Computed values

WC gives MgMnTe2 (space group Cm) a maximum local spin moment of 4.028 Bohr magnetons.
DFT-LDA gives CrPdO₂ (space group C2/m, No. 12) (uniaxial [010] strain of +1.5%) a maximum local spin moment of 2.478 Bohr magnetons. Experimentally, CrPdO2 (R-3m) has an ordered moment of 2.2 μB (for Cr, at 2 K, by neutron diffraction, on a single crystal).
r2SCAN meta-GGA predicts that FeAg₂GeO₄ (space group Pc, No. 7) has a maximum local spin moment of 3.720 Bohr magnetons.
r2SCAN meta-GGA gives Nb₂NiCo₂O₈ (space group C2/c, No. 15) a maximum local spin moment of 2.660 Bohr magnetons.
PBE0 gives NbCrPbCaO₆ (space group F4̄3m, No. 216) a maximum local spin moment of 2.797 Bohr magnetons.
DFT (PBE) predicts that Na4IrO4 (space group I4/m) (-3.6% uniaxial strain along [110], other dimensions held) has a maximum local spin moment of 1.615 Bohr magnetons, an elastic strain energy of 5.399 meV per atom and a σ (uniaxial, tension positive) of -3.408 GPa.
DFT (PBEsol) gives B-phase vanadium dioxide (remark: doubtful) a maximum local spin moment of 1.109 Bohr magnetons.
r2SCAN meta-GGA predicts that NiHg₃O₄ (space group P6₃mc, No. 186) has a maximum local spin moment of 1.780 Bohr magnetons.
PBE+U gives VTi₂Li₂O₇ (space group P2₁/m, No. 11) a maximum local spin moment of 1.030 Bohr magnetons.
r2SCAN meta-GGA predicts that Ruddlesden–Popper potassium tetrafluoronickelate(II) has a maximum local spin moment of 1.786 Bohr magnetons. Measurements on it find an ordered moment of 2 μB (K2NiF4 type, for Ni).
r2SCAN meta-GGA predicts that Y2SbVO7 (space group Imma) has a maximum local spin moment of 1.820 Bohr magnetons.
r2SCAN meta-GGA predicts that CuVBr₂F (space group P2/m, No. 10) has a maximum local spin moment of 2.074 Bohr magnetons.